First-principles data

ordered W0.75Mo0.25SeTe in Pmm2, #25, +2% uniaxial strain along [001], other dimensions held; PBE+D3(BJ); hole mass (harmonic mean over directions): 1.144 m_e; energy relative to the unstrained cell: 4.075 meV/atom; uniaxial stress, positive in tension: 2.959 GPa
CoNiSn in P3m1, #156; DFT (LDA); net moment: 0.0 μB per atom
ordered Ge0.5Si0.5AsCl in C2, #5; DFT (LDA); theoretical band gap: 0.4 eV
ordered Ga0.5Al0.5P in Pm, #6, Pm order with 44% unlike pairs; GFN1-xTB (tight binding); volume: 22 Å³ per atom
B6P in R-3m, #166; DFT-PBE (remark: without LO-TO splitting); top optical phonon: 1040 cm⁻¹
TiW3C2 in P63/mmc; SevenNet-0 (machine-learned potential); shear modulus (Hill average): 23.92 GPa; Young's modulus (Hill average): 68.60 GPa; elastic constant C11: 210.4 GPa; elastic constant C12: 171.3 GPa; elastic constant C13: 143.3 GPa; elastic constant C33: 220.5 GPa
Fe2Pt2Co3 in I4/mmm, #139; MACE-MPA-0 (machine-learned potential); bulk modulus: 195 GPa
GeS, 2D sheet; DFT-PBEsol (remark: doubtful); lattice constant b: 3.991 Å
MnFe2Ni3 in P2/m; DFT-PBE; volume: 12 Å³ per atom
β-MoSi2 in P6222, #180, +1.6% uniaxial strain along [1-100]; DFT-PBEsol; energy relative to the unstrained cell: 3.834 meV/atom; uniaxial stress, positive in tension: 5.806 GPa
TiMoSeTe3 in P3m1, #156, -3% uniaxial strain along [11-20]; vdW-DF-cx; theoretical band gap: 0.0 eV
Fe2CoPt in Pmm2, #25, +1.6% biaxial strain in the (001) plane; MACE-MPA-0 (machine-learned potential); energy relative to the unstrained cell: 1.623 meV/atom; mean in-plane stress, positive in tension: 1.246 GPa
rocksalt InAs; MACE-MPA-0 (machine-learned potential); shear modulus (Hill average): 26.86 GPa; Young's modulus (Hill average): 70.59 GPa; elastic constant C11: 123.0 GPa; elastic constant C12: 33.31 GPa; elastic constant C44: 18.81 GPa; Poisson's ratio (Hill average): 0.314 [expt.: InAs (F-43m): shear modulus = 28 GPa, Young's modulus = 74 GPa, Poisson's ratio = 0.3]
PbZrO3 in Pnma, #62; vdW-DF-cx; volume: 14 Å³ per atom [expt.: PbZrO3 (Pbam): volume = 14.27 Å³/atom (100 K, diffraction)]
SnO, 2D sheet, +1.5% biaxial strain in its plane; DFT-PBEsol; energy relative to the unstrained cell: 3.705 meV/atom; mean in-plane stress, positive in tension: 1.016 N/m
RuPdSi4 in P4/mmm, #123; PET-OMat-S (machine-learned potential); energy of formation: -0.3 eV per atom